{"formula": "MgCo2Sc", "sg": "Cmcm, No. 63", "xc": "DFT-PBEsol", "crystallographic density Dx [g cm⁻³]": 5.620, "average nearest-neighbor distance [Å]": 2.583, "unit-cell parameter a [Å]": 6.048, "unit-cell edge length b [Å]": 8.519, "length of lattice vector c [Å]": 4.293, "mean interatomic distance between magnesium and its 12 nearest neighbouring atoms [Å]": 2.750}
{"formula": "LiCaBi", "sg": "Pnma", "case": "(100) surface, 3.8 Å film", "xc": "HSE06+BSE", "binding energy of the first direct exciton [eV]": 0.734, "first bright exciton energy EX [eV]": 0.675}
{"formula": "Hf3S2SeTe3", "sg": "Cm, No. 8", "case": "Ta-for-Hf substitution (Ta_Hf) (next to 2 S, 1 Se and 3 Te), 1 out of 9", "xc": "HSE06+D3(BJ)", "D(E) averaged from about 0.4 eV below to about 0.4 eV above EF [states/eV per atom]": 0.212}
{"formula": "VZrGe", "sg": "I4/mmm, No. 139", "xc": "DFT-r2SCAN", "unit-cell parameter a [Å]": 3.735, "length of lattice vector c [Å]": 14.52, "experimental value": "a = 3.754, c = 14.488 Å (powder X-ray diffraction)"}
{"formula": "RhFeSrAs2", "sg": "I-4m2, No. 119", "case": "neutral As-on-Fe antisite (As_Fe), pure-element reservoirs, 25-atom supercell", "xc": "DFT-HSE06", "remark": "doubtful: it includes the strain energy of another functional's geometry", "formation energy E_f [eV]": 0.3}
{"formula": "ordered In0.75Ga0.25SeTe", "sg": "P1, No. 1", "xc": "PET-MAD-S 1.6+D3(BJ) (machine-learned potential)", "mean atomic volume [A^3/atom]": 30}
{"formula": "Y2Ta2C3", "sg": "C2/m", "case": "(001) surface, 16.3 Å film", "xc": "DFT-PBEsol", "vacuum work function [eV]": 3.8}
{"formula": "ordered TiIrCoGa0.5Al0.5", "sg": "P-4m2, No. 115", "case": "Mn-for-Ti substitution (Mn_Ti) (site 1 of 2), 1 out of 8", "xc": "DFT-r2SCAN", "energy of substitution [eV]": 1.0}
{"formula": "CuPd6Fe2 (100) surface", "sg": "Fmmm, No. 69", "case": "film thickness 5.8 Å", "xc": "DFT-PBEsol", "D(E) averaged from about 0.2 eV below to about 0.2 eV above EF [states/eV per atom]": 0.768, "highest spin moment of any atom [μB]": 3.307}
{"formula": "BiSbSe2Te", "sg": "P-1, No. 2", "case": "Br-for-Se substitution (Br_Se) (next to 2 Bi and 1 Sb), 1 out of 12", "xc": "r2SCAN+rVV10", "energy of substitution [eV]": -0.1}
{"formula": "Sr5Cu2O8", "sg": "I4/mmm", "case": "neutral N interstitial, 45-atom cell, from the pure elements", "xc": "OFR2", "remark": "doubtful: it includes the strain energy of another functional's geometry", "formation energy E_f [eV]": 2.8}
{"formula": "Co11Cu3", "sg": "P-6m2", "xc": "MACE-MPA-0 (machine-learned potential)", "elastic tensor component C44 [GPa]": 61.50, "Poisson's ratio (Voigt–Reuss–Hill average)": 0.312}
{"formula": "AgCu3Rh3", "sg": "Cmcm, No. 63", "xc": "DFT-r2SCAN", "mean atomic volume [A^3/atom]": 13}
{"formula": "VAgK2S4", "sg": "C2/c, No. 15", "xc": "DFT-PBEsol", "remark": "doubtful: it relaxed to a cell whose proportions differ from the given one's by over 8%", "calculated width of the largest electronic gap close to EF [eV]": 1.270, "calculated highest occupied to lowest unoccupied eigenvalue gap [eV]": 1.270}
{"formula": "CoMoP (100) surface", "sg": "Pnma, No. 62", "case": "film thickness 8.6 Å", "xc": "DFT-r2SCAN", "surface energy γ [J/m^2]": 3.1}
{"formula": "NiThSi (110) surface", "sg": "I4_1md, No. 109", "case": "film thickness 7.1 Å", "xc": "DFT-PBEsol", "vacuum work function [eV]": 3.6}